Calculated properties

We ran mBEEF on LiSb3O8 (space group C2/m) (remark: doubtful: it relaxed to a cell whose proportions differ from the given one's by over 8%) and found that its computed direct band gap is 1.393 eV.
We ran r2SCAN on BiIn (space group P4/mmm, #123) (at 2 GPa) (remark: doubtful) and found that its avg. Fermi velocity v_F is 9.125 10⁵ m/s.
We ran PET-OMat-S (machine-learned potential) on GaNi₅As (space group P4/mmm, #123) (remark: without LO-TO splitting) and found that its top zone-centre optical mode is 298 1/cm.
When Fe₂CsP₂ (space group I4/mmm, #139) (on the lattice of CsFe2As2) is calculated with PBEsol (remark: doubtful), the magnetization M is 0.1 Bohr magnetons per atom.
We ran PET-OMat-S (machine-learned potential) on Cu₄Ag₅Ge₂Sb (space group P3m1, #156) and found that its formation energy per atom is 0.1 eV atom⁻¹.
Measurements on Cu2CdGeS4 (Pmn21) find a volume of 19.85 Å³/atom (diffraction). We ran PET-MAD-S 1.6 (machine-learned potential) on Cu2CdGeS4 (space group Fmm2) and found that its volume is 20 A^3/atom.
When Pd₃LaGe (space group Imma, #74) is calculated with r2SCAN, the electronic DOS in a window of about ±0.2 eV centered on the Fermi energy is 0.504 states/eV per atom, the modulus of rigidity (Hill average) is 28.29 GPa, the polycrystalline Young's modulus (Hill) is 77.58 GPa, the Poisson's ratio ν_H in the Hill approximation is 0.371, the longitudinal sound velocity v_l (polycrystalline) is 3.964 km/s and the S-wave velocity of the polycrystalline material is 1.795 km/s.
When C₃H₉ClPb (space group P2₁/m, #11) (at 4 GPa) is calculated with r²SCAN+D3(BJ) (remark: doubtful), the reciprocal of the direction-averaged inverse hole effective mass is 1.982 m0.
We ran r2SCAN on HgPbSeTe (space group P4mm, #99) and found that its volume is 30 A^3/atom.
We ran SG4 on Co₃Ta (space group P6₃/mmc, #194) and found that its electronic DOS in a window of about ±0.2 eV centered on the Fermi energy is 0.936 states/eV per atom.
We ran PET-OMat-S (machine-learned potential) on Ir₃V₃Ge₂Si (space group P6̄2m, #189) and found that its K_0 is 182 GPa.
We ran HSE06 on Mg2BiI (space group P4/mmm) and found that its electronic DOS in a window of about ±0.2 eV centered on the Fermi energy is 0.215 states/eV per atom and its avg. Fermi velocity v_F is 6.391 10⁵ m/s.
We ran r2SCAN on ScTaC2 (space group Pmmn) (-3% uniaxial strain along [100]) and found that its volume is 12 A^3/atom.
We ran sX-LDA on HfZrMoTiO8 (space group P222) (-0.8% uniaxial strain along [010]) and found that its magnetization M is 0.2 Bohr magnetons per atom.
We ran PET-MAD-S 1.6 (machine-learned potential) on Ga₄Nb₃ (space group Immm, #71) and found that its modulus of rigidity (Hill average) is 67.41 GPa, its polycrystalline Young's modulus (Hill) is 175.0 GPa, its Poisson's ratio ν_H in the Hill approximation is 0.298, its longitudinal sound velocity v_l (polycrystalline) is 5.396 km/s, its S-wave velocity of the polycrystalline material is 2.895 km/s and its elastic Debye temperature θ_D is 378.5 K.
We ran PBEsol on Co₂RuFeY₄ (space group Pm, #6) (+1.5% biaxial strain in the (010) plane) and found that its magnetization M is 0.3 Bohr magnetons per atom.
When Mo₃S₄Se₂ (space group Cm, #8) (+3% biaxial strain in the (001) plane, other dimensions held) is calculated with HSE06+D3, the computed direct band gap is 1.921 eV, the energy relative to the unstrained structure is 15.60 meV/atom and the average in-plane stress (σ_xx + σ_yy)/2 (tensile > 0) is 4.332 GPa.
When BiInAu₃ (space group P3m1, #156) is calculated with PET-OMat-S (machine-learned potential) (remark: without LO-TO splitting), the top zone-centre optical mode is 124 1/cm.
When CaTaNO2 (space group Imma) is calculated with PBEsol, the electron effective mass m* is 0.30 m0.
When GeBr₃ (space group R3̄, #148) is calculated with HSE06+BSE, the lowest direct exciton binding energy is 1.543 eV and the excitation energy of the lowest-lying bright excitonic state is 2.584 eV.
We ran PBEsol on Ti₂ScN₃ (space group P3̄m1, #164) and found that its lowest ω_opt(Γ) (< 0 if imaginary) is 194.3 1/cm.
We ran optB88-vdW on HfK₂HF₅ (space group Amm2, #38) (at 4 GPa) and found that its volume is 13 A^3/atom.
When ZnMnB (space group Cmmm, #65) is calculated with HSE06 (remark: doubtful: it relaxed to a cell whose proportions differ from the given one's by over 8%), the volume is 13 A^3/atom.
We ran r²SCAN+D3(BJ) on ZrPt2S6 (space group C2/m) (remark: doubtful) and found that its electron effective mass m* is 0.94 m0.
When Ru₄MoTi₅ (space group P4/mmm, #123) is calculated with r2SCAN, the a-axis lattice constant is 3.073 Å, the unit-cell edge length c is 15.54 Å, the mass density is 8.368 g/cm3, the mean nearest-neighbour distance is 2.660 Å, the d_min(Ru–first shell) is 2.642 Å and the distance from Ru to its farthest first-shell neighbor is 2.682 Å.
We ran r2SCAN on Ta2Nb2Cr6CoNi (space group P2/m) and found that its volume is 13 A^3/atom.
We ran PET-OMAD-S (machine-learned potential) on ordered Cs₀.₅K₂.₅As (space group P3m1, #156) and found that its K_0 is 13 GPa.
When MoPbF₆ (space group R3̄m, #166) is calculated with rev-vdW-DF2, the magnetization M is 0.2 Bohr magnetons per atom.
When La3Pt2CuIn3 (space group P-62m) (+3% shear strain between [0001] and [1-100]) is calculated with r²SCAN+D3(BJ)-ATM, the electronic DOS in a window of about ±0.2 eV centered on the Fermi energy is 0.569 states/eV per atom, the energy relative to the unstrained structure is 3.263 meV/atom and the shear stress σ_s is 1.477 GPa.
We ran r2SCAN on Pd5Ni4 (space group Immm) (-1% uniaxial strain along [100]) and found that its a-axis lattice constant is 2.690 Å, its lattice parameter b is 8.081 Å, its unit-cell edge length c is 10.97 Å, its mass density is 10.68 g/cm3, its mean nearest-neighbour distance is 2.574 Å and its d_min(Pd–first shell) is 2.552 Å.
When Ca₃La₆BC₂Sn₃ (space group C2/m, #12) is calculated with optB88-vdW (remark: doubtful: it includes the strain energy of another functional's geometry), the formation energy per atom is -0.5 eV atom⁻¹.
When PtNb2S4Se2 (space group C2/m) (+1.2% biaxial strain in the (010) plane) is calculated with rVV10, the volume is 21 A^3/atom.